1. tetragonal Ga3In2Bi5 [I-4m2], biaxial ε∥ = +1.6%, (100) plane: HSE06 hybrid DFT calculated electronic band gap 0.00 eV
2. trigonal KYS2 [P-3m1]: HSE06 hybrid DFT calculated electronic band gap 3.41 eV [observed: KYS2 (R-3m): band gap = 4.01 eV (doped, band edge in photoluminescence excitation)]